Task: estimate the PET-OMat-S (machine-learned potential) result for rhombohedral ordered Sn₀.₄Ge₀.₆Se₀.₄Te₀.₆ in R-3m.
Answer: atomic volume 27 Å3/atom

Q: What does PET-OMat-S (machine-learned potential) give for orthorhombic PbSnZnTe₃ in Imm2?
A: The atomic volume is 31 Å3/atom.

Q: What does r2SCAN+D3(BJ) give for triclinic C₁₀H₆Cl₂AuI₄N₂ in P-1 (-2% biaxial strain in the (001) plane)?
A: The atomic volume is 18 Å3/atom.

Task: estimate the r2SCAN+D3(BJ) result for monoclinic C₉H₉ClO₃ in P2₁ (at 1 GPa).
Answer: atomic volume 9 Å3/atom
In the lab, C9H9ClO3 (P21) at ambient pressure shows a volume of 10.29 Å³/atom (122 K, diffraction).

Q: What does HSE06 give for elemental rhodium (-1% biaxial strain in the (110) plane)?
A: The atomic volume is 13 Å3/atom.
In experiments on unstrained Rh (Fm-3m), the volume is 13.75 Å³/atom (diffraction).

Task: estimate the r2SCAN+rVV10 result for hexagonal V₂MoTe₆ in P-6m2.
Answer: atomic volume 27 Å3/atom

Task: estimate the PBEsol result for rhombohedral Ti₄Mo in R-3m.
Answer: atomic volume 16 Å3/atom

Q: What does rev-vdW-DF2 give for monoclinic PtTa₂Te₆ in C2/m?
A: The atomic volume is 27 Å3/atom.